According to GGA-PBEsol, tetragonal Tl2CdGeTe4 in I-42m has a ρ_calc of 7.575 g/cm³, an average nearest-neighbor distance ⟨dNN⟩ of 2.865 angstrom, an a of 8.309 angstrom, a c of 7.012 angstrom and a mean Cd-site bond distance (CN = 4) of 2.840 angstrom. Experimentally, Tl2CdGeTe4 (I-42m) has a = 8.383 Å.
According to LDA, tetragonal Pb2HfTiO6 in P4/mmm has a ρ_calc of 9.618 g/cm³, an average nearest-neighbor distance ⟨dNN⟩ of 2.120 angstrom, an a of 4.007 angstrom, a c of 7.924 angstrom and a mean Ti-site bond distance (CN = 6) of 1.967 angstrom.
According to GGA-PBEsol, tetragonal TiO2 in P4_2/nmc has a ρ_calc of 4.572 g/cm³, an average nearest-neighbor distance ⟨dNN⟩ of 1.891 angstrom, an a of 3.366 angstrom, a c of 5.120 angstrom and a mean Ti-site bond distance (CN = 4) of 1.891 angstrom. In the lab, TiO2 (rutile, P42/mnm) shows a density of 4.25 g/cm³.
According to GGA-PBEsol, tetragonal LiO in P4_2/mmc has a ρ_calc of 1.828 g/cm³, an average nearest-neighbor distance ⟨dNN⟩ of 1.905 angstrom, an a of 3.284 angstrom, a c of 3.864 angstrom and a mean Li-site bond distance (CN = 4) of 1.905 angstrom. As measured, LiO (hexagonal, P63/mmc) has a density of 2.36 g/cm³.
At the GGA-PBE level, hexagonal CdAs in P6_3mc shows a ρ_calc of 5.689 g/cm³, an average nearest-neighbor distance ⟨dNN⟩ of 2.610 angstrom, an a of 3.969 angstrom, a c of 8.017 angstrom and a shortest Cd–X distance (X any atom) of 2.610 angstrom. Measurements on CdAs (orthorhombic, Pbca) find a density of 6.63 g/cm³.
According to GGA-PBEsol, cubic CaAgZn2 in Fm-3m has a ρ_calc of 6.311 g/cm³, an average nearest-neighbor distance ⟨dNN⟩ of 2.877 angstrom, an a of 6.644 angstrom and a mean Ca-site bond distance (CN = 8) of 2.877 angstrom.
At the r²SCAN level, tetragonal CsLaBi2O7 in P4/mmm shows a ρ_calc of 6.910 g/cm³, an average nearest-neighbor distance ⟨dNN⟩ of 2.233 angstrom, an a of 4.108 angstrom, a c of 11.42 angstrom and a mean Bi-site bond distance (CN = 5) of 2.105 angstrom.
At the GGA-PBEsol level, monoclinic Hf3VAlSi3 in Pm shows a ρ_calc of 8.915 g/cm³, an average nearest-neighbor distance ⟨dNN⟩ of 2.534 angstrom, an a of 5.200 angstrom, a unit-cell edge length b of 3.720 angstrom, a c of 6.721 angstrom and a conventional unit cell angle β of 91.47 degrees.
According to r²SCAN, 2H-Si0.5Ge0.5 has a ρ_calc of 3.929 g/cm³, an average nearest-neighbor distance ⟨dNN⟩ of 2.396 angstrom, an a of 3.903 angstrom, a c of 6.451 angstrom and a shortest Si–X distance (X any atom) of 2.396 angstrom.
According to r²SCAN, Na6ZnGe2 in C2/m has a ρ_calc of 2.612 g/cm³, an average nearest-neighbor distance ⟨dNN⟩ of 2.817 angstrom, an a of 9.673 angstrom, a unit-cell edge length b of 5.190 angstrom, a c of 8.964 angstrom and a conventional unit cell angle β of 100.0 degrees.
At the GGA-PBEsol level, zircon-type YPO4 shows a ρ_calc of 4.292 g/cm³, an average nearest-neighbor distance ⟨dNN⟩ of 1.673 angstrom, an a of 6.883 angstrom, a c of 6.006 angstrom and a mean Y-site bond distance (CN = 8) of 2.332 angstrom. In experiments on it, the density is 4.277 g/cm³ (xenotime, X-ray cell) and a = 6.885, c = 5.982 Å.
According to GGA-PBEsol, zinc-blende ZnO (-3% biaxial strain parallel to (110)) has a ρ_calc of 5.875 g/cm³, an average nearest-neighbor distance ⟨dNN⟩ of 1.958 angstrom, a shortest O nearest-neighbour distance of 1.958 angstrom, a longest center-to-vertex distance in the O coordination polyhedron of 1.958 angstrom and a strain perpendicular to the (110) plane of 3.225 %. Experimentally, unstrained ZnO (zincite, P63mc) has a density of 5.68 g/cm³ (specific gravity).